Simulation summary

Within r²SCAN, RhIrO₄ (P4̄2₁m) (remark: the magnetic order is undecided) is found to have a net magnetic moment of 0.00 μB/atom. BaHfF₆ (Cmme) was studied in HSE, where its theoretical band gap equals 9.53 eV. Within LDA against the same mixture, CaSm₄Ni₂B₆ (R3̄m) (compare: mixture) is found to have an energy in LDA above the mixture of its competing phases of 19 meV per atom. PbInO2Cl (P4mm) was studied in r²SCAN+rVV10, where its theoretical band gap equals 2.69 eV. pyr-FeF₃ was studied in r²SCAN+U+rVV10, where its theoretical least direct gap equals 3.60 eV. Within r²SCAN+U+rVV10, NaCrCl₃ (I4/mcm) is found to have a theoretical band gap of 2.28 eV. Within r²SCAN, BaC₆ (R3̄m) is found to have a net magnetic moment of 0.00 μB/atom. Within r²SCAN, GdBeGa (P6̄m2) is found to have a formation energy of -0.44 eV/atom. Within GGA-PBE, Lu3Ni (Cmcm) is found to have a formation energy of -0.23 eV/atom. V6PdPt (Pm-3) was studied in r²SCAN, where its net magnetic moment equals 0.00 μB/atom. Within r²SCAN, PtAgIn₃Al (P4/nmm) is found to have a net magnetic moment of 0.00 μB/atom. DySCl (R3̄m) was studied in GGA-PBE, where its volume equals 29.0 Å³/atom. Within r²SCAN+rVV10, Ni₂PdS₆ (P2₁/c) is found to have a density of 4.39 g/cm³, an energy above competing phases of 86 meV/atom and a cohesive energy of 3.97 eV/atom. Within r²SCAN, palmierite-type Ba₃V₂O₈ is found to have a theoretical band gap of 4.18 eV. Experiment gives it a band gap of 3.57 eV (powder, UV-vis diffuse reflectance). Within r²SCAN+rVV10, UMn₂BiN (P2₁/m) (remark: the magnetic order is undecided) is found to have a net magnetic moment of 0.00 μB/atom. Within r²SCAN, Cs₂NiO₃ (C2/m) is found to have a formation energy of -1.17 eV/atom. CuBe₂AlSe₄ (Pc) was studied in r²SCAN with spin-orbit coupling, where its spin splitting at the valence edge in r2SCAN equals 0.000 meV, its Rashba coefficient of the valence edge in r2SCAN equals 0.02 eV Å, its spin splitting at the conduction edge in r2SCAN equals 0.000 meV, its Rashba coefficient of the conduction edge in r2SCAN equals 0.03 eV Å and its valley splitting of the valence edge in r2SCAN equals 0.000 meV. ZrRhSn (P6̄2c) was studied in r²SCAN, where its formation energy equals -0.84 eV/atom. Within r²SCAN, Ca₂Au₂Pb (P4/mbm) is found to have a volume of 24.9 Å³/atom. In the lab, it shows a volume of 24.72 Å³/atom (293 K, diffraction). MnFe₃Si₂ (P3̄m1) was studied in r²SCAN, where its volume equals 11.8 Å³/atom. Mg₅Nb₂Se₄Cl₈ (P3̄m1) was studied in r²SCAN+rVV10, where its volume equals 21.3 Å³/atom. BaCo₄TiO₇ (F4̄3m) was studied in r²SCAN+U, where its density equals 5.52 g/cm³ and its energy above competing phases equals 53 meV/atom. Within HSE, Li₃ZnInSi₂ (I2₁2₁2₁) is found to have a theoretical least direct gap of 0.40 eV. Within PBEsol+U+V (U and V by linear response), BiCuO₃ (R3c) (element: Cu) is found to have a band gap by PBEsol+U+V of 0.40 eV. Within GGA-PBE, KIr₂S₄ (P2/m) (ISPIN = 1) is found to have a formation energy of -0.57 eV/atom. V₂ReO₆ (C2/m) was studied in r²SCAN, where its volume equals 10.3 Å³/atom. Tl₃Cu₄Te₄ (I4/mmm) (ISPIN = 1) was studied in r²SCAN, where its formation energy equals -0.18 eV/atom. MnF₂ (Pa3̄) was studied in GGA-PBE, where its formation energy equals -2.30 eV/atom. As measured, MnF2 (P42/mnm) has a formation enthalpy of -795.5 kJ/mol (298 K). Within r²SCAN, MnFe2Co (P4/mmm) is found to have a net magnetic moment of 0.00 μB/atom. spinel CdCr₂Se₄ was studied in r²SCAN, where its largest atomic moment equals 2.96 μB and its magnetisation equals 0.44 T. As measured, CdCr2Se4 (Fd-3m) has a saturation magnetisation of 0.45 T (extrapolated to 0 K). Ba₂NCl (R3̄m) was studied in GW (G₀W₀@r²SCAN), where its theoretical band gap equals 2.18 eV. RbMnCl₄ (R3̄) (transition: Curie) was studied in r²SCAN+U+rVV10 fit to orders, Monte Carlo, where its Curie temperature by the fit to orders equals 314 K.